Calculated properties

| formula | space group | case | theory | remark | result | measured |
|---|---|---|---|---|---|---|
| rock-salt indium monoarsenide | - | - | MACE-MPA-0 (machine-learned potential) | - | shear modulus (Hill average) 26.88 GPa; Young's modulus (Hill average) 70.64 GPa; elastic constant C11 123.1 GPa; elastic constant C12 33.35 GPa; elastic constant C44 18.82 GPa; Poisson's ratio (Hill average) 0.314 | InAs (F-43m): shear modulus 29.5 GPa (isotropic average of measured elastic constants), Young's modulus 74 GPa, Poisson's ratio 0.3 |
| orthorhombic SnGeSi6 | P2221 | 2/2 superlattice | DFT (r2SCAN) | - | mean electron effective mass 0.29 m_e | - |
| NbCu2Al | P4/mmm | - | MACE-MPA-0 (machine-learned potential) | - | bulk modulus 144 GPa | - |
| trigonal K6OS2 | P-3m1 | - | DFT (LDA) | - | mean electron effective mass 0.31 m_e | - |
| monoclinic TaNb3Co2Ni2 | Cm | 2/2 superlattice | DFT-PBEsol | - | formation energy -0.13 eV/atom | - |
| chalcopyrite copper indium selenide | I-42d | - | HSEsol | - | calculated band gap 0.66 eV | band gap 1.04 eV (chalcopyrite, 300 K) |
| Mn4Co2SnSi | P-4m2 | 1 + 1 superlattice | DFT (r2SCAN) | doubtful: it includes the strain energy of another functional's geometry | formation energy 0.02 eV/atom | - |
| rhombohedral Rb2KCu3AsP | R3m | - | DFT (r2SCAN) | - | volume 26.0 Å³/atom | - |
| orthorhombic AgAuCu2Co2Sn2 | Pmmm | 1/1 superlattice | hybrid DFT (HSE06) | - | formation energy 0.28 eV/atom | - |
| tetragonal ScSF | P4/nmm | - | hybrid DFT (HSE06) | - | lattice constant a 3.535 Å; lattice constant c 6.566 Å; density 3.886 g/cm³; mean distance to the nearest neighbour 2.423 Å; mean distance from S to its 13 nearest neighbours 2.887 Å | - |
| Mn2Mo2Fe | P4/m | 1 + 1 superlattice | SevenNet-l3i5 (machine-learned potential) | - | volume 12.7 Å³/atom | - |
| orthorhombic Hf2Sc4CuAu | Pmmm | 2/2 superlattice | BEEF-vdW | - | density of states within about 0.4 eV of the Fermi level 1.159 states/eV per atom | - |